LaNiO2 (P4/mmm) | hybrid DFT (HSE06) | a 3.970 Å | c-axis lattice parameter 3.330 Å [experiment: a = 3.958, c = 3.363 Å (infinite-layer tetragonal, 300 K, powder XRD)]
Cs3Bi2I6Cl3 (P-3m1), on the r2SCAN+rVV10 structure | r²SCAN+rVV10 with independent particles and HSE06's gap, where absorption reaches 1 per μm | calculated optical gap E_opt 2.81 eV [experiment: band gap 2.07 eV]
chalcopyrite ZnGeP2 (I-42d) | r²SCAN+rVV10 | bulk modulus K 87 GPa [experiment: bulk modulus 79 GPa (energy-dispersive x-ray diffraction in a diamond anvil cell)]
Pd2Al (Pnma) | vdW-DF-cx | volume 14.2 A^3/atom